compound	symmetry	case	method	remark	result	measured
LiCaBi	Pnma	(210) surface	r2SCAN+rVV10	-	specific surface energy 0.73 J m-2	-
TiTaC2	R-3m	(10-14) surface	the study of adsorption in BEEF-vdW (on RPBE's structures)	-	standard deviation of the hydrogen adsorption energy over the BEEF-vdW ensemble 0.10 eV; σ(E_ads) of OH from the BEEF-vdW ensemble 0.31 eV; Bayesian error estimate (BEEF-vdW) for the difference in hydrogen and OH adsorption energies 0.35 eV	-
aluminum telluride	R-3m, No. 166	-	r2SCAN+D4	-	enthalpy of formation -0.42 eV atom⁻¹	Al2Te3 (phase not stated): formation enthalpy -78 kcal/mol (298 K, combustion microbomb calorimetry)
Ni2Pt3	P-1, No. 2	-	r²SCAN	-	atomic volume 13.7 Å³ per atom	-
SnB2O3F2	P31m, No. 157	-	r2SCAN+rVV10	-	ρ 4.60 g/cm3; formation energy with respect to competing phases -32 meV atom⁻¹; cohesive energy per atom 5.87 eV atom⁻¹	-
GaZr4N3	P63/mmc, No. 194	neutral point defect V(N), N-rich conditions	r²SCAN	-	defect formation enthalpy ΔHf 3.75 eV	-
Cu2Ga2TeSe3	C2, No. 5	-	the study of doping limits (r2SCAN, against HSE06's band edges)	-	n-type doping limit below the CBM 0.45 eV; p-type pinning energy relative to the VBM -0.19 eV	-
CuAlTeSe	I212121	(110) surface	HSE06, as a correction to r2SCAN	-	HSE06-calculated ionization energy (IE) 5.76 eV; EA (HSE06) 3.88 eV	-
Hf8C4N3	C2/m, No. 12	(010) slab	r²SCAN	on the Hf2CN side of (010), O next to Hf, H to C and Hf	DFT-r2SCAN reaction barrier for H2O dissociation from the adsorbed molecular precursor 0.02 eV; energy of the H2O dissociation transition state with the r2SCAN functional -0.718 eV	-
La4Si2I	R-3m, No. 166	spin polarization neglected	r2SCAN+rVV10	-	ρ 5.02 g/cm3; cohesive energy per atom 4.83 eV atom⁻¹; density of states at the Fermi level 0.971 per eV per atom	-
Ni2TaGa	Fm-3m, No. 225	(110) slab	RPA, on RPBE's structures	-	E_ads^RPA(CO) -2.10 eV	-
Y5Te3	Pnma, No. 62	-	r²SCAN	-	bulk modulus K 62 GPa	-
ordered Ga0.25Al0.75N	Pm, No. 6	-	HSE06	-	computed bandgap energy 4.93 eV	Ga0.25Al0.75N (alloy, P63mc): band gap 5.2 eV (film, doped, 295 K, photoluminescence)
La6Pt2N	P21/c	(100) surface	r²SCAN	-	work function Φ 2.66 eV	-
dilead molybdate	C2/m, No. 12	-	r²SCAN	-	enthalpy of formation -1.80 eV atom⁻¹	formation enthalpy -1274 kJ/mol, or -1.651 eV/atom (298.15 K, solution calorimetry)
zircon thorium germanate	-	-	HSE06	-	computed Eg^dir 5.94 eV; computed E_gap with SO coupling 5.68 eV	-
NbMo4Si3	I4/mcm, No. 140	-	r²SCAN	-	G 127 GPa; Young's modulus E 325 GPa	-
Ti2SiC	P63/mmc	dilute F solute	r²SCAN	-	heat of solution of fluorine on the carbon sublattice -2.03 eV; C-site substitutional solution enthalpy of F at solute saturation 2.53 eV; ΔV per F-for-C substitution 0.6 Å³	-
RbCuPdS5	P21/m	-	HSE06	-	computed bandgap energy 2.00 eV	-
KSbTeO6	Imma	(211) surface	r²SCAN	may be polar	specific surface energy 1.24 J m-2	-
SrRh2P2	I4/mmm	(116) surface	r²SCAN	-	work function Φ 3.47 eV	-
Sr24Hf3MoO32	P4/mmm, No. 123	-	HSE06	-	computed bandgap energy 2.10 eV	-
CdBiSb	P1, No. 1	-	RPBE	on (010)	double-layer capacitance (RPBE) 15.5 μF/cm²; RPBE potential of zero charge U_PZC -0.83 V	-
Bi5CoFe4O15	P1, No. 1	-	r²SCAN	-	ρ 7.77 g/cm3; formation energy with respect to competing phases 15 meV atom⁻¹; cohesive energy per atom 4.53 eV atom⁻¹	-